Computed values

[HSE06+D3(BJ)] FeS [P4/nmm], +1% uniaxial strain along [100]: calculated band gap Eg = 0.00 eV [expt.: unstrained FeS (phase not stated): band gap = 0.1 eV]
[DD-r2SCANH] monoclinic Cs2 O2 S2 W1 [C2/c]: calculated band gap Eg = 5.29 eV
[HSE06] monoclinic Ca1 Sn2 [P2_1/m]: calculated band gap Eg = 0.00 eV
[r²SCAN] trigonal Ca3 Cu2 P4 Zn2 [P-3m1], uniaxially strained by -1.5% along [0001]: calculated band gap Eg = 0.30 eV
[HSE06] orthorhombic Fe1 Ga3 Mn3 Ni3 Ru2 [Imm2]: calculated band gap Eg = 0.00 eV
[MS-PBEl] trigonal Cd1 Hg2 S4 Zn1 [P3m1], in the MgHg2ZnS4 lattice: calculated band gap Eg = 0.53 eV
[vdW-DF-cx] TlGaAlP3 [P3m1]: calculated band gap Eg = 0.47 eV
[HSE06] orthorhombic Nb1 Si2 [Cmcm]: calculated band gap Eg = 0.00 eV [expt.: Nb1 Si2 (P6222): band gap = 0 eV (a metal, no gap)]
[LDA] Sc3GaO6 [Cmc21], at 12 GPa: calculated band gap Eg = 3.97 eV
[HSE06] tetragonal La2 Ru1 Sr1 Y1 [P4/mmm]: calculated band gap Eg = 0.00 eV
[PBEsol] In4GaP3As2 [Imm2]: calculated band gap Eg = 0.18 eV
[WC] monoclinic Ca1 Nb1 O6 V1 [Cm]: calculated band gap Eg = 2.56 eV
[HSE06] Ta3Mo2WB6 [C2]: calculated band gap Eg = 0.00 eV
[HSE06] triclinic Cl2 I2 Pb1 Sr1 [P-1]: calculated band gap Eg = 3.82 eV
[GW (G0W0@r2SCAN)] orthorhombic Be3 Cd2 S3 Se2 [Imm2] (remark: doubtful: differences from other cells or methods may come from unequal k-meshes, smearings or other settings): calculated band gap Eg = 3.02 eV
[HISS] trigonal Ir1 Te2 Tl1 [P-3m1]: calculated band gap Eg = 0.00 eV
[HSE06] In3P2Sb [I-4m2]: calculated band gap Eg = 0.62 eV
[HSE06] cubic H6 In1 Rb3 [Fm-3m], in the Rb3RhH6 lattice: calculated band gap Eg = 3.22 eV
[HSE06] tetragonal Rh2 Sn1 Ti1 [I4/mmm]: calculated band gap Eg = 0.00 eV
[LDA] monoclinic Al1 Ca2 In3 O8 [Pm]: calculated band gap Eg = 2.28 eV
[HSE06] PbSi2Ge2 [Cm], on the lattice of SnSi2Ge2: calculated band gap Eg = 0.33 eV
[HSE06] TiO2 [C2/m]: calculated band gap Eg = 3.93 eV [expt.: TiO2 (anatase, I41/amd): band gap = 3.2 eV]
[HSE06] monoclinic Hf1 S6 Se2 Sn3 [C2/m]: calculated band gap Eg = 1.19 eV
[DD-PBE0] hexagonal Cs1 Li1 Te1 [P-6m2]: calculated band gap Eg = 3.21 eV